at 1064 nm, r²SCAN carried to HSE06's gap by Miller's rule predicts that CsHg(CO3)F (P-6) (wavelength: 1064) has a maximum phase-matched d$_{eff}$ at 1064 nm of 5.93 pm/V, a NLO FOM d²/n³ (phase-matched, 1064 nm) of 6.992 pm²/V², a d$_{powder}$(1064 nm) of 4.95 pm/V and a largest second-harmonic d coefficient for all-parallel polarisations at a fundamental wavelength of 1064 nm of 7.18 pm/V.
DFT-r2SCAN predicts that hexagonal Cu1 Si1 Sr1 (P6$_{3}$/mmc) has a ΔE$_{f}$ of -0.39 eV/atom.
r²SCAN+rVV10 predicts that Cs3CuTeS9 (Cmce) has a cell volume per atom of 29.2 Å³/atom. Measurements on Cs3CuTeS9 (Cmce) find a volume of 29.61 Å³/atom (diffraction).
DFT-r2SCAN predicts that NiRhAs (P4/nmm) has a theoretical density of 10.01 g/cm3, a decomposition energy ΔE$_{d}$ (compound minus competing phases) of -42 meV/atom, an E$_{coh}$ of 4.75 eV/atom and an electronic density of states at the Fermi level N(E$_{F}$) of 0.14 per eV per atom. Experiment gives it a density of 10.09 g/cm³ (zaccariniite).
r²SCAN+rVV10 predicts that tetragonal In1 K1 Te2 (I4/mcm) has a theoretical density of 5.01 g/cm3, a decomposition energy ΔE$_{d}$ (compound minus competing phases) of -95 meV/atom and an E$_{coh}$ of 3.03 eV/atom.
DFT-r2SCAN predicts that Sr2Ca2Hg (I4/mmm) has a magnetic moment per atom of 0.00 μ_B/atom.
DFT-r2SCAN gives hexagonal Hf1 N6 (P6$_{3}$/m) a cell volume per atom of 13.6 Å³/atom.
PBEsol with the coupling to phonons gives tetragonal Cu1 Zr2 (I4/mcm) a Sommerfeld coefficient of 29.18 mJ/(mol K²).
DFT-HSE06 predicts that SrPb2F6 (Immm) has a cell volume per atom of 17.2 Å³/atom.
DFT-PBEsol predicts that cubic Ca1 Cd1 In1 Y1 (F$\bar{4}$3m) has a magnetic moment per atom of 0.00 μ_B/atom.
r²SCAN+D4 gives TiH2Se3 (P21) a magnetic moment per atom of 0.00 μ_B/atom.
DFT-r2SCAN predicts that trigonal Cd1 Mg1 P2 Zn1 (P3m1) has a high-frequency dielectric constant ε$_{∞}$ of 10.27, a lowest zone-centre optical mode frequency of 67 cm-1, a highest Γ-point phonon frequency including LO–TO splitting of 356 cm-1 and an average polar-mode frequency ⟨ω⟩ of 122 cm-1.